Calculated properties

the Mo₂CoS₄(100) surface (No. 12) (slab thickness = 5.6 Å) was studied in RPBE, where its computed band gap equals 0.00 eV.
Within DFT (LDA), a (001) film of MoPt2 (about 12 Å thick) is found to have a computed band gap of 0.00 eV.
The (001) surface of NiS (Fm-3m) (11.6 Å film) was studied in DFT-PBEsol, where its computed band gap equals 0.00 eV. Experimentally, bulk NiS (hexagonal NiAs-type, low-temperature phase, P63/mmc) has a band gap of 0.15 eV (single crystal, optical reflectivity).
Within DFT-PBE, the In₃P₂Sb(010) surface (No. 44) (slab thickness = 13.1 Å) is found to have a computed band gap of 0.39 eV.